First-principles data

Within HSEsol, K3As4OBr2Cl4F7 [P1] is found to have a calculated energy band gap of 5.0 eV. IrPt3Cu4As [Amm2, orthorhombic] was studied in r²SCAN, where its total magnetic moment per atom equals 0.0 μB per atom. Ca3HgO4 [R-3, rhombohedral] was studied in r²SCAN, where its E_form equals -2.5 eV per atom. Ba2ZnN2 [I4/mmm, tetragonal] was studied in r²SCAN, where its calculated energy band gap equals 0.7 eV. Within r²SCAN, BiSc7Se12 [C2/m] is found to have an E_form of -1.8 eV per atom. Nb2V4O9 [P-1, triclinic] was studied in r²SCAN+U, where its density ρ equals 5.39 g/cm3 and its formation energy with respect to competing phases equals 26 meV atom⁻¹. KCuSb2Te4 [R3m] was studied in r²SCANh, where its calculated energy band gap equals 0.8 eV. Mg3Ga3N5 [P2/m, monoclinic] was studied in HSE, where its total magnetic moment per atom equals 0.0 μB per atom. delafossite YCuO2 [R-3m] was studied in r²SCAN+U, where its density ρ equals 4.99 g/cm3 and its formation energy with respect to competing phases equals 16 meV atom⁻¹. Within r²SCAN, Co3Ni4Si13As [R3, rhombohedral] is found to have a compression modulus of 171 GPa. Within r²SCAN, Cs2HgZn2GeTe6(001) [C2/c, monoclinic] is found to have a valence band maximum below the vacuum level of 4.2 eV. Within GGA-PBEsol, HfPN [P4/nmm, tetragonal] is found to have a shear modulus of 113 GPa and a Young's modulus of 282 GPa. PaRhSn [P-62m] was studied in r²SCAN, where its net transport spin polarization along the majority-spin direction equals 2 %, its lowest Drude plasma frequency in any crystal direction equals 1.39 eV, its plasma frequency maximized over polarization directions equals 2.99 eV, its resistivity–mean free path product equals 27.4 10⁻¹⁶ Ω m², its (ρλ)_min (best transport axis) equals 13.2 10⁻¹⁶ Ω m² and its resistivity–mean free path product along the least favorable axis equals 59.3 10⁻¹⁶ Ω m². B6C [R-3m, rhombohedral] was studied in r²SCAN, where its mean atomic volume equals 8 Å³ per atom. As measured, B6C (Cmcm) has a volume of 8.21 Å³/atom (diffraction). Pt6AsS11 [P2/m, monoclinic] was studied in HSE, where its calculated energy band gap equals 1.1 eV. The (210) surface of Co2MnAl [Fm-3m] was studied in r²SCAN, where its electron work function equals 4.3 eV.